Computed values

CaPb4S5 (I4/m); r²SCAN; calculated band gap 1.41 eV
LaTi<sub>2</sub>PdIr (I4mm); LDA; calculated band gap 0.00 eV
arsenopyrite-type RuSbTe; PBEsol; calculated band gap 0.69 eV [measured: band gap = 0.5 eV (thermal gap, from data above 500 K, resistivity vs temperature)]
RbAuS (Cmcm); evGW0@PBEsol; calculated band gap 3.22 eV
K<sub>2</sub>FeGeTe<sub>4</sub> (I-42m), -1% uniaxial strain along [001]; HSE06 (remark: doubtful: the cell isn't fully relaxed); calculated band gap 0.85 eV
Zr<sub>2</sub>PbGeS<sub>6</sub>Se<sub>2</sub> (Cm), -0.5% biaxial strain in the (100) plane; HISS; calculated band gap 1.29 eV
GaOCl (Pmmn); DD-RSH-CAM+SOC; calculated band gap 6.96 eV
ordered Mg<sub>0.6</sub>Zn<sub>0.4</sub>Te (I-4m2), +2.25% uniaxial strain along [001]; AM05; calculated band gap 1.64 eV
CrCo4 (I4/m); r2SCAN+rVV10 (remark: doubtful); calculated band gap 0.00 eV
BiPO<sub>4</sub> (Cmcm), at 6 GPa; HSE06; calculated band gap 5.16 eV [measured: BiPO4 (P21/c): optical gap = 3.8 eV (from a Tauc plot for an indirect gap, at an unstated temperature, by diffuse reflectance, on a powder)]
LaGd<sub>2</sub>Pb<sub>9</sub> (P-3m1); HSE06; calculated band gap 0.00 eV
InSbS<sub>4</sub> (P2/m), -0.5% uniaxial strain along [010]; HSE06+D3; calculated band gap 1.23 eV
Si (C2/m), +3% biaxial strain in the (001) plane; LAK; calculated band gap 0.46 eV [measured: unstrained Si (diamond, Fd-3m): band gap = 1.11 eV (298 K)]
BiInS<sub>3</sub> (Cmc2<sub>1</sub>); r2SCAN+rVV10; calculated band gap 1.89 eV [measured: BiInS3 (Pnma): band gap = 1.3 eV (film, 500 nm, optical absorption)]
Ag<sub>2</sub>ZnPbSe<sub>4</sub> (I-4); LDA; calculated band gap 0.00 eV
Mg<sub>2</sub>Hg<sub>4</sub>Se<sub>5</sub>S (Cm), +0.75% biaxial strain in the (100) plane; r²SCAN; calculated band gap 0.66 eV